According to HSE12s, the (100) surface of Ta3NbV (C2/m) (6.6 Å film) has a calculated band gap of 0.0 eV.

At the EV93 level, an As2CoO6(10-11) slab (#162) (9.1 Å film) (remark: not the ground state) shows a calculated band gap of 0.9 eV.

At the r2SCAN+D3(BJ)-ATM level, an ordered Cd0.4Zn0.6Se(11-20) slab (#160) (4.1 Å film) shows a calculated band gap of 2.6 eV.

At the PBEsol level, Ga2SeTe2 (#9) shows a calculated band gap of 1.0 eV. When Ga2SeTe2 (defect zincblende, vacancies without long-range order, F-43m) is measured, the band gap is 1.27 eV (optical transmission and reflectance).

At the HSE12 level, an Al4ScY5(110) slab (#123) (10.1 Å film) shows a calculated band gap of 0.0 eV.

According to r2SCAN, the (100) surface of YIr3 (C2/m) (12.9 Å film) has a calculated band gap of 0.0 eV. When bulk YIr3 (R-3m) is measured, the band gap is 0 eV (a metal, no gap).

At the HSE06 level, BrFRb (#139) shows a calculated band gap of 3.7 eV.

At the HSE06 level, a Ga2IrLa5(100) slab (#55) (11.9 Å film) shows a calculated band gap of 0.0 eV.

At the HISS level, the (11-20) surface of Rb2LiRhBr6 (P-3m1) (7.3 Å film) shows a calculated band gap of 3.9 eV.

According to HSE06, a FeNb2Pd(110) slab (#123) (6.0 Å film) has a calculated band gap of 0.0 eV.

At the r2SCAN+SOC level, a HKPd(100) slab (#63) (13.6 Å film) shows a calculated band gap of 0.7 eV.

At the HSE06 level, AgInMgSe3 (#8) shows a calculated band gap of 1.2 eV.

At the GAM level, Ba2MgF6 (I4/mmm) shows a calculated band gap of 7.2 eV.

According to HSE06, SrAl6 (P4/mmm) has a calculated band gap of 0.0 eV.

According to PBEsol, IrPb (Cmcm) has a calculated band gap of 0.0 eV.

According to HSE06, a sheet of ScTl5S4 (C2/m) (1 layer) has a calculated band gap of 1.0 eV.

According to HSE06, a slab model of the (010) surface of ordered AlP0.6As0.4 (about 8 Å thick ({110} on the underlying cubic axes), with N for the outermost As) has a calculated band gap of 2.1 eV.

According to PBEsol, a CoNi2Ta(100) slab (#119) (7.2 Å film) has a calculated band gap of 0.0 eV.

According to SCAN, GeHfO8SiTi (#44) has a calculated band gap of 2.1 eV.

According to rVV10, a 2D slab of ordered InSe0.5S0.5 (#31) (3 layers) has a calculated band gap of 0.6 eV.

According to HSE12s, a Pd4Zn5Zr(110) slab (#123) (8.7 Å film) has a calculated band gap of 0.0 eV.

According to LDA, a sheet of CaTlSCl (R3m) (2 layers) has a calculated band gap of 0.9 eV.

According to HSE06, Pd4Ti4Zn (#139) has a calculated band gap of 0.0 eV.

At the HSE06 level, C6NbSc3Ta2 (#12) shows a calculated band gap of 0.0 eV.